{"compound": "Hf4Al2CN", "space_group": "P-3m1", "system": "(11-20) surface, 4.8 Å film", "method": "PBE", "work function [eV]": 3.6}
{"compound": "Nb2PbBaO6", "space_group": "P4/mmm", "system": "neutral interstitial niobium (Nb_i), pure-element reservoirs, 30-atom supercell", "method": "MACE-MPA-0 (machine-learned potential)", "defect formation energy [eV]": 3.4}
{"compound": "zincblende GaP (110)", "system": "slab thickness = 17.5 Å", "method": "r2SCAN", "mean distance to the nearest neighbour [Å]": 2.345, "distance between the film's outermost nuclei [Å]": 15.81, "shortest distance between two atoms [Å]": 2.316}
{"compound": "Na4SnS4", "space_group": "P-421c", "system": "(001) surface, 10.5 Å film", "method": "PBE", "surface energy [J/m²]": 0.4}
{"compound": "beta-Si3N4", "experimental value": "Si3N4 (amorphous): band gap = 5.0 eV (298 K)", "method": "HSE06@PBE", "theoretical widest gap near the Fermi level [eV]": 5.810, "theoretical gap between filled and empty levels [eV]": 5.810}
{"compound": "TiSi", "space_group": "Cmmm", "experimental value": "TiSi (Pnma): formation enthalpy = -159 kJ/mol", "method": "r2SCAN", "remark": "doubtful: it includes the strain energy of another functional's geometry", "energy of formation [eV per atom]": -0.5}
{"compound": "ThAu2Al2", "space_group": "Cmme", "system": "Cd substituting for Au (5-fold site), 1 in 12", "method": "r2SCAN", "density of states within about 0.4 eV of the Fermi level [states/eV per atom]": 0.360}
{"compound": "NaCl-type HfC (001)", "system": "slab thickness = 9.2 Å", "experimental value": "HfC (Fm-3m): work function = 4.63 eV", "method": "vdW-DF2", "work function [eV]": 4.0}